Simulation summary

We ran r2SCAN on the (10-10) surface of MnAl2Si [P63/mmc] and found that its E_vac − EF is 4.53 eV. We ran HSE06 on CaBaSiO4 [Pnma] and found that its calculated bandgap is 5.49 eV. When SnK4Se4 [P-43n] is calculated with r2SCAN+rVV10, the shear modulus μ is 9 GPa and the elastic modulus (E) is 23 GPa. When LuB2C2 [P4/mbm] is calculated with r2SCAN, the shear modulus μ is 129 GPa and the elastic modulus (E) is 316 GPa. When Ac2BaTe4 [I-42d] is calculated with HSE06, the calculated direct band gap is 2.22 eV and the calculated fundamental gap including spin–orbit effects is 1.86 eV. We ran r2SCAN+rVV10 on SnMgK2Se4 [I-42m] and found that its weighted surface energy γ̄ (Wulff shape) is 0.42 J/m^2, its Wulff area fraction of the main facet family is 40 %, its flatness of the Wulff construction is 1, its elongation of the equilibrium crystal shape is 2.07, its equilibrium crystal shape (ECS) sphericity Ψ is 0.88 and its 5 nm particle formation energy is -1.081 eV per atom. We ran r2SCAN on Fe9Ge2As [P63/mmc] and found that its magnetic moment per atom is 1.97 μB/atom. We ran r2SCAN on YLa3Si4O13 [P-1] and found that its ΔEf is -3.40 eV per atom. When CrAlNiO4 [Imma] (ion: O, by: vacancy, directions: 1) is calculated with r2SCAN+U (on a learned potential's structures, which DFT didn't relax again where its forces were small, with any size correction from that potential's own relaxations) (remark: here with no correction for the supercell's size), the activation energy for oxygen migration by the vacancy mechanism along the most favourable path is 0.51 eV. When V2MgO6 [C2/m] is calculated with PBE0, the magnetic moment per atom is 0.00 μB/atom. When Fe2NiO4 (alloy, Fd-3m) is measured, the formation enthalpy is -1071 kJ/mol, or -1.585 eV/atom (298.15 K, assessed experimental thermochemistry). When Fe2NiO4 [I-42d] is calculated with r2SCAN, the ΔEf is -1.60 eV per atom. When Ba4GeO6 [R-3c] is calculated with r2SCAN, the ΔEf is -2.60 eV per atom. We ran HSE06 on Ho2BaTe4 [Pnma] (remark: 4f levels left out) and found that its calculated bandgap is 1.34 eV. When a (100) slab of Cu4YO8 [P-1] is calculated with r2SCAN, the surface formation energy is 0.10 J/m^2. We ran the study of adsorption in BEEF-vdW (on RPBE's structures) on a (0001) slab of In13Cd2Ag3Ni6 [P-3m1] and found that its BEEF-vdW ensemble spread of the C* binding energy is 0.27 eV, its σ(E_ads) of CH3 from the BEEF-vdW ensemble is 0.13 eV and its BEEF-vdW error estimate for the adsorption energy of C relative to that of CH3 is 0.27 eV. We ran r2SCAN+rVV10 on Al2FeTe4 [R-3m] and found that its ΔEf is -0.34 eV per atom. When CdGa35N36 [P3m1] is calculated with r2SCAN (remark: the magnetic order is undecided), the magnetic moment per atom is 0.01 μB/atom. We ran r2SCAN+rVV10 on Ga6InNi6Hf [R-3m] and found that its magnetic moment per atom is 0.00 μB/atom. We ran r2SCAN on the (001) surface of ZrCo2Si2 [I4/mmm] and found that its r2SCAN-calculated energy of nondissociative adsorption of H2 is -0.29 eV. When Th3Sc3Zr4Pt7Au3Pb7Sn3 [P3m1] is calculated with r2SCAN+rVV10, the magnetic moment per atom is 0.00 μB/atom. When PtRu3 [P-3m1] is calculated with r2SCAN, the magnetic moment per atom is 0.00 μB/atom. We ran r2SCAN+rVV10 on a (0001) slab of Zr5N6F2 [R-3m] and found that its VBM depth below vacuum is 5.90 eV. When FeW17Si36 [P4/mmm] is calculated with r2SCAN, the largest atomic magnetic moment is 1.97 Bohr magnetons, the μ_0M_s is 0.00 T, the spin polarization ratio at the Fermi energy (absolute value) is 0.00 % and the ferromagnetic stabilization energy relative to the lowest competing magnetic order is -16 meV per magnetic atom. Experimentally, BiB3O6 (C2) has a band gap of 4.55 eV (single crystal). When α-BiB3O6 [C2] is calculated with HSE06 with spin-orbit coupling, the calculated bandgap is 4.86 eV. We ran r2SCAN+rVV10 on the (104) surface of PbCd14Te16 [P-42m] (remark: may be polar) and found that its surface formation energy is 0.39 J/m^2. We ran LDA on WSc4Lu2N8 [C2/m] and found that its average volume per atom is 11.8 Å^3/atom. We ran HSE06 on HfGe2Si [I-42d] and found that its ΔEf is 0.12 eV per atom. We ran r2SCAN on HfRu8Si7 [P4/mmm] (remark: +2.25 eV on another face) and found that its r²SCAN adsorption energy of C is 1.97 eV. We ran HSE06 on Si3TeO9 [P63/m] and found that its calculated direct band gap is 5.54 eV and its calculated fundamental gap including spin–orbit effects is 5.24 eV. When Ta2Se [P4/ncc] is calculated with r2SCAN+D4, the mass per unit volume is 12.31 g cm⁻³, the decomposition energy ΔEd (compound minus competing phases) is 11 meV/atom and the density of states at the Fermi level is 0.74 per eV per atom. We ran HSE06 on GaSc3O6 [Ia-3] and found that its magnetic moment per atom is 0.00 μB/atom. When a (100) slab of Pd13Mg3Si2 [P4/mmm] is calculated with PBEsol, the surface formation energy is 1.69 J/m^2.